Calculated properties

At the PBE+U level, Rb2Sb2Co2O7 (C2/m, No. 12) shows a largest atomic spin magnetic moment of 2.940 Bohr magnetons.
According to HSEsol, Mn5Se8 (C2/m, No. 12) has a largest atomic spin magnetic moment of 3.895 Bohr magnetons.
At the PBE+U level, ferrous oxide (I-4m2, No. 119) (under 6 GPa pressure) shows a largest atomic spin magnetic moment of 3.263 Bohr magnetons. Experiment gives FeO (Fm-3m) an ordered moment of 4.03 μB (for Fe, for the composition Fe₀.₉₉O, at 8 K, by neutron diffraction, on a powder).
According to r2SCAN meta-GGA, Na2CrI6O18 (P-1) has a largest atomic spin magnetic moment of 2.060 Bohr magnetons.
According to r2SCAN meta-GGA, RbMnCrF6 (Imma, No. 74) has a largest atomic spin magnetic moment of 4.600 Bohr magnetons.
According to GGA-PBEsol, Ni3SeO6 (R3) (remark: not the ground state) has a largest atomic spin magnetic moment of 1.540 Bohr magnetons.
At the optB88-vdW level, GaFeO3 (R32, No. 155) (-1.2% isotropic strain within the (11-20) plane) (remark: not the ground state) shows a largest atomic spin magnetic moment of 4.060 Bohr magnetons. In experiments on unstrained GaFeO3 (Pc2_1n, Pna21), the ordered moment is 4.5 μB (for Fe, Fe2 site).
At the TPSS level, cubic perovskite rubidium manganese trifluoride (+2% isotropic strain within the (001) plane) shows a largest atomic spin magnetic moment of 4.547 Bohr magnetons.